First-principles data

Crystal  Space group  Functional  Remark  Bulk modulus B [GPa]  measured
BAl3N2As2  Cm  GGA-PBEsol  -  123  -
MnCu8  I4/mmm  MACE-MPA-0 (machine-learned potential)  not the ground state  129  -
CsErTe2  R-3m  MACE-MPA-0 (machine-learned potential)  not the ground state  26  -
NaAgHgGeSSe<sub>3</sub>  P1  PET-OMat-S (machine-learned potential)  -  32  -
CrGe2  P6222  GGA-PBEsol  -  162  -
Hf-Mo-Ni compound HfMoNi<sub>6</sub>  P-6m2  HSE06 hybrid DFT  -  222  -
Ba<sub>2</sub>Sr<sub>2</sub>AsSe<sub>2</sub>I  P2/m  PET-OMat-S+D3(BJ) (machine-learned potential)  -  35  -
potassium thallium lead bromide (KTlPb<sub>2</sub>Br<sub>6</sub>)  R3  GGA-PBEsol  -  20  -
ZrGeO<sub>4</sub>  Cmmm  GGA-PBEsol  -  218  ZrGeO4 (I41/a): bulk modulus = 238 GPa (high-pressure angle-dispersive powder X-ray diffraction)
Ni3PtAl8  Pm-3m  SevenNet-0 (machine-learned potential)  -  115  -
strontium magnesium gallium germanide (SrMgGaGe<sub>2</sub>)  I-4m2  r2SCAN meta-GGA  -  53  -
HfTi2GeO8  P2/m  GGA-PBEsol  -  228  -
strontium gold arsenide (Sr<sub>2</sub>AuAs)  R-3m  PET-MAD-S 1.6 (machine-learned potential)  -  30  -
CdInPSe  R3m  r2SCAN meta-GGA  -  60  -
Al<sub>5</sub>P<sub>3</sub>Sb<sub>2</sub>  I-4m2  GGA-PBEsol  -  71  -
Ta2V2GeSi  P4mm  SevenNet-0 (machine-learned potential)  doubtful: the cell is unstable against strain in DFT  178  -